DFT results

- CaPtOF2 in P21/c, No. 14: DFT (r2SCAN) theoretical band gap E_g 0.41 eV
- MoTcBr7 in P-1, No. 2: r2SCAN+rVV10 cell volume per atom 28.6 Å^3/atom
- Co2Cu3 in R-3m, double counting: fixed, bands: r2scan, kelvin: 300: r2SCAN+DMFT at 300 K with a fixed double counting proportion of states on the magnetic ions at the poorer edge of the DMFT band gap, defined as 0 if the gap is absent or set by a broad band 0.00 %
- ordered ZnTe0.6Se0.4 in P2221, No. 17: r2SCAN+rVV10 net magnetic moment μ 0.00 μB per atom
- SrMg2O3 in Cmc21: DFT (r2SCAN) net magnetic moment μ 0.00 μB per atom
- CoMoF6 in R-3, No. 148: r2SCAN+U+rVV10 maximum on-site magnetic moment 2.64 μ_B, net magnetization 0.11 T, E(lowest non-FM order) − E(FM) -27 meV per magnetic atom
- NaCaOsSiO6 in P21, No. 4: the RPA on the spins' coupling (on r2SCAN+U's orbitals) energy of antiparallel relative to parallel spins in the random phase approximation -69 meV per magnetic atom
- CdAlSbSe in Pca21, No. 29: r2SCAN+rVV10 enthalpy of formation -0.50 eV/atom
- HfTi8PbSi2C6 in P3m1: DFT (r2SCAN) incompressibility 176 GPa
- Fe3Co4Al in R-3m, No. 166: DFT (r2SCAN) net magnetic moment μ 1.87 μB per atom
- Fe8O9(OH)6 in C2: r2SCAN+U+rVV10 enthalpy of formation -1.48 eV/atom
- AgBiI in P-3m1, No. 164: optB86b-vdW cell volume per atom 37.0 Å^3/atom
- Mg2MnRuN4 in C2/m, No. 12: DFT (r2SCAN) theoretical density 5.76 g/cm^3, energy above the convex hull of competing phases 51 meV per atom, atomisation energy per atom 4.58 eV/atom, density of states at the Fermi level 0.13 per eV per atom
- LiBaSr2Sc2GaAs2O5 in I-4m2, No. 119: DFT (r2SCAN) cell volume per atom 16.8 Å^3/atom
- BaS2 (barium disulfide) in I4/mmm, No. 139: DFT (r2SCAN) enthalpy of formation -1.61 eV/atom
- Ir4B in P21/m, No. 11: DFT (r2SCAN) theoretical density 19.75 g/cm^3, energy above the convex hull of competing phases 6 meV per atom, atomisation energy per atom 7.05 eV/atom, density of states at the Fermi level 0.60 per eV per atom
- Cu2Ni3S4 in R-3m: r2SCAN+rVV10 (remark: the magnetic order is undecided) net magnetic moment μ 0.00 μB per atom
- NiPd2Zn in P4/mmm: DFT (r2SCAN) shear modulus G 45 GPa, Young's modulus 124 GPa
- BiOF in I-4: DFT (r2SCAN) cell volume per atom 19.0 Å^3/atom [lab value: BiOF (P4/nmm): volume 14.66 Å³/atom (diffraction)]
- monoclinic calcium carbide-III(111) surface: DFT (r2SCAN) surface energy 0.47 J/m²
- ReMn in Pmc21, No. 26, double counting: fixed, bands: r2scan, kelvin: 600: r2SCAN+DMFT at 600 K with a fixed double counting, paramagnetic band gap of the paramagnetic state from DMFT 0.0 eV, maximum single-axis long-lived local moment of the paramagnetic phase from DMFT 1.93 μ_B, largest instantaneous local magnetic moment along one axis from DMFT 2.66 μ_B
- Cr3Ni3Pd in Cmcm, No. 63: DFT (r2SCAN) theoretical density 8.48 g/cm^3, density of states at the Fermi level 0.76 per eV per atom
- FeSc2RuTe6 in Pc: r2SCAN+rVV10 maximum on-site magnetic moment 3.16 μ_B, net magnetization 0.00 T, Fermi-level spin polarization magnitude 0.00 %, E(lowest non-FM order) − E(FM) -6 meV per magnetic atom
- YInW2N6 in R3: DFT (r2SCAN) theoretical band gap E_g 1.85 eV
- YHfRuO6 in P-31c, No. 163: DFT-PBEsol net magnetic moment μ 0.00 μB per atom
- Hf3BN5 in Pbam, No. 55: DFT (r2SCAN) enthalpy of formation -1.70 eV/atom
- W3Sn2 in P-3m1, no spin: DFT (r2SCAN) cell volume per atom 22.9 Å^3/atom
- sellaite (magnesium fluoride): r2SCAN+rVV10 incompressibility 108 GPa [lab value: bulk modulus 100.13 GPa (rutile, single crystal, 293 K, isothermal, Hill average from single-crystal constants, ultrasonic pulse)]
- LiHg2Ni4AlO8 in P2/m: r2SCAN+U incompressibility 154 GPa
- Mn2Co5Be in Amm2, No. 38: DFT (r2SCAN) net magnetic moment μ 1.78 μB per atom
- MgHf3Mo in P3, No. 143: DFT (r2SCAN) energy above the convex hull of competing phases 26 meV per atom, density of states at the Fermi level 0.56 per eV per atom
- ScAlP in I4/mmm: r2SCAN+rVV10 theoretical density 2.76 g/cm^3, energy above the convex hull of competing phases 334 meV per atom, atomisation energy per atom 4.64 eV/atom, density of states at the Fermi level 0.37 per eV per atom